At the TM level, tetragonal CdPt₅As (P4/mmm, tetragonal) shows a mean atomic volume of 16.1 Å³/atom. According to DFT-HSE06, orthorhombic HgBe₃S₂Se₂ (Cmm2, orthorhombic) has a mean atomic volume of 18.3 Å³/atom. According to rVV10, orthorhombic Ti₂WMoS₂Se₆ (Pmm2, orthorhombic) has a mean atomic volume of 21.3 Å³/atom. According to r2SCAN+D3(BJ), AgZn2AlSe4 (I-42m) has a mean atomic volume of 23.3 Å³/atom. According to DFT-PBEsol, tetragonal CdZn₂S₃ (I4̄m2, tetragonal) has a mean atomic volume of 20.9 Å³/atom. According to HSEsol, monoclinic AlNb₂Mo₂W (Cm, monoclinic) has a mean atomic volume of 15.8 Å³/atom. According to DFT-r2SCAN, triclinic BaCu₂GeS₃Se (P1, triclinic) ((100)-plane biaxial strain: -1%) has a mean atomic volume of 22.8 Å³/atom. At the SevenNet-l3i5 (machine-learned potential) level, cubic VSi₂ (Fm3̄m, cubic) shows a mean atomic volume of 15.3 Å³/atom. Experimentally, VSi2 (P6422) has a volume of 12.82 Å³/atom (diffraction). According to SevenNet-l3i5 (machine-learned potential), hexagonal Hf₃Sn (P6₃/mmc, hexagonal) has a mean atomic volume of 21.7 Å³/atom. According to HSE12s, orthorhombic FeCoNiPt (Pmmm, orthorhombic) has a mean atomic volume of 13.5 Å³/atom. At the SCAN level, LuSi (Cmcm) shows a mean atomic volume of 19.5 Å³/atom. According to DFT (LDA), cubic MgY₃C (Pm3̄m, cubic) has a mean atomic volume of 23.2 Å³/atom. At the PET-OMAD-S (machine-learned potential) level, Ag2Ga2GeO6 (C2/m) (at 6 GPa) shows a mean atomic volume of 11.9 Å³/atom. According to SevenNet-l3i5+D3(BJ) (machine-learned potential), monoclinic LiSO₃F (C2/m, monoclinic) has a mean atomic volume of 12.9 Å³/atom. In the lab, it shows a volume of 13.50 Å³/atom (diffraction). At the SevenNet-0+D3(BJ) (machine-learned potential) level, Hf2GeS4Se2 (Cm) (-1% uniaxial strain along [010]) shows a mean atomic volume of 21.9 Å³/atom. According to DFT-PBEsol, hexagonal HfCuIn (P6₃mc, hexagonal) has a mean atomic volume of 18.1 Å³/atom. At the DFT-PBEsol level, trigonal CsRbLiRhBr₆ (P3m1, trigonal) ((112̄0)-plane biaxial strain: -1.5%) shows a mean atomic volume of 29.2 Å³/atom. According to SevenNet-l3i5 (machine-learned potential), tetragonal NiZnAs (P4/nmm, tetragonal) has a mean atomic volume of 14.8 Å³/atom. According to DFT-PBEsol, monoclinic NaSr₂AcTe₂Se₂ (P2/m, monoclinic) has a mean atomic volume of 32.6 Å³/atom. At the HISS level, cubic RhSbSe (P2₁3, cubic) shows a mean atomic volume of 19.6 Å³/atom. At the N12 level, TaAu (P4/nmm) shows a mean atomic volume of 17.4 Å³/atom. According to PET-OMAD-S (machine-learned potential), TiSi5C6 (R3) has a mean atomic volume of 10.8 Å³/atom. At the BLYP level, tetragonal NbMoN (P4/nmm, tetragonal) shows a mean atomic volume of 13.1 Å³/atom. According to DFT-PBEsol, orthorhombic In₄GaP₄Sb (Imm2, orthorhombic) has a mean atomic volume of 25.9 Å³/atom.